DFT results

When TiNbO4 [I-4m2] (+1.5% uniaxial strain along [001]) is calculated with MACE-MPA-0 (machine-learned potential), the atomic volume is 13 Å³ per atom. When Cu2Cd [P63/mmc] is calculated with PET-OMat-S (machine-learned potential), the atomic volume is 15 Å³ per atom. When ordered In0.5Sc0.5N [P3m1] is calculated with PET-MAD-S 1.6 (machine-learned potential), the atomic volume is 15 Å³ per atom. We ran GGA-PBE on Ni3Zn3Sn2 [Pmm2] and found that its atomic volume is 15 Å³ per atom. When TiW4 [Fmmm] (+1.6% biaxial strain in the (001) plane) is calculated with GGA-PBEsol, the atomic volume is 16 Å³ per atom. Experiment gives TaS2 (P63/mmc) a volume of 19.18 Å³/atom (diffraction). When 2H-tantalum disulphide is calculated with PBE+D3(BJ), the atomic volume is 18 Å³ per atom. When TaIr3 (Pm-3m) is measured, the volume is 14.70 Å³/atom (diffraction). We ran vdW-DF-cx on L12 TaIr3 [Pm-3m] and found that its atomic volume is 15 Å³ per atom. We ran PET-MAD-S 1.6 (machine-learned potential) on W2In2BC [Amm2] and found that its atomic volume is 15 Å³ per atom.